GaMnLa<sub>3</sub>S<sub>7</sub> (space group P6<sub>3</sub>) | MACE-MPA-0 (machine-learned potential) (remark: not the ground state) | volume: 23 A^3/atom; vs measured: volume = 22.68 Å³/atom (diffraction)
AlY<sub>3</sub>N (space group Cmcm) | r2SCAN | volume: 22 A^3/atom
VCo3Ni2 (space group C2/m) | SevenNet-0 (machine-learned potential) (remark: doubtful: it relaxed to a cell whose proportions differ from the given one's by over 8%) | volume: 11 A^3/atom
SnGeHf<sub>2</sub>Br<sub>12</sub> (space group C2/m) | rev-vdW-DF2 | volume: 32 A^3/atom
Ni<sub>3</sub>Ta<sub>2</sub>Ge (space group P6<sub>3</sub>/mmc) | PBEsol | volume: 13 A^3/atom
CoIr<sub>2</sub>Ta (space group Ama2) | r2SCAN | volume: 14 A^3/atom
Pt<sub>3</sub>Al<sub>3</sub>Nb<sub>2</sub> (space group Pmmn) | HSE06 | volume: 16 A^3/atom
Pd<sub>5</sub>V (space group Cmmm) | r2SCAN | volume: 15 A^3/atom
Cu<sub>3</sub>HgAg<sub>3</sub>Pt (space group Pmmm) | SevenNet-0 (machine-learned potential) | volume: 16 A^3/atom
Sr4Ti4O11 (space group Pmm2) | SevenNet-0 (machine-learned potential) | volume: 13 A^3/atom
SnGaTi<sub>2</sub>Ge<sub>2</sub> (space group P1) | MACE-MPA-0 (machine-learned potential) | volume: 17 A^3/atom
Mg<sub>6</sub>SSe<sub>5</sub> (space group C2/m) | r2SCAN | volume: 20 A^3/atom